DFT results

formula & symmetry & case & functional & average volume per atom [Å³ per atom] & expt. \\
\hline
ordered Cd$_{0.75}$Hg$_{0.25}$Te & Pc & - & PET-OMat-S (machine-learned potential) & 36.5 & - \\
sodium lithium actinium phosphide (NaLi$_{2}$AcP$_{2}$) & P$\bar{3}$m1 & uniaxial strain ε = +0.8% along [0001] & hybrid DFT (HSE06) & 20.2 & - \\
4H-NbSe$_{2}$ & - & - & r2SCAN+D3(BJ) & 21.9 & volume = 21.56 Å³/atom (diffraction) \\
HfCo$_{2}$Al$_{5}$ intermetallic & I4/mmm & - & N12 & 14.0 & - \\
Rb2ZnGeSe4 & P4/nbm & - & hybrid DFT (HSE06) & 29.1 & - \\
hexachlorobenzene (C$_{6}$Cl$_{6}$) & - & (100) biaxial strain, ε = +1% & r2SCAN+D3(BJ)-ATM & 18.7 & - \\
Hf$_{2}$TaS$_{5}$Te & P3m1 & - & r2SCAN+rVV10 & 22.5 & - \\
zinc lead tin telluride (ZnPb$_{2}$Sn$_{2}$Te$_{5}$) & R3m & - & DFT (PBEsol) & 30.2 & - \\
C$_{9}$H$_{9}$ClN$_{2}$O$_{2}$ & P$\bar{1}$ & - & r2SCAN+D3(BJ)-ATM & 9.7 & volume = 10.20 Å³/atom (298 K, diffraction) \\
C$_{10}$H$_{6}$Cl$_{2}$N$_{2}$S$_{2}$ & P$\bar{1}$ & at 3 GPa & HSE06+D3 & 11.0 & C10H6Cl2N2S2 (P-1) at ambient pressure: volume = 12.72 Å³/atom (153 K, diffraction) \\
ordered ZrPtSn$_{0.25}$Ge$_{0.25}$Si$_{0.5}$ & Pm & uniaxial strain ε = -1.2% along [001] & DFT (PBEsol) & 19.4 & - \\
Rn & Im$\bar{3}$m & - & r2SCAN+D3(BJ) & 67.8 & - \\
Al2SnSe & I-42d & at 4 GPa & BEEF-vdW & 26.0 & - \\
palladium copper silicide (PdCu$_{2}$Si) & I$\bar{4}$m2 & - & DFT (r2SCAN) & 12.5 & - \\
chalcopyrite AgInS2 & I-42d & +1.5% biaxial strain in the (001) plane & hybrid DFT (HSE06) & 25.0 & unstrained AgInS2 (I-42d): volume = 24.16 Å³/atom (diffraction) \\
LaAu$_{2}$Li$_{2}$ intermetallic & I4/mmm & - & DFT (r2SCAN) & 21.2 & - \\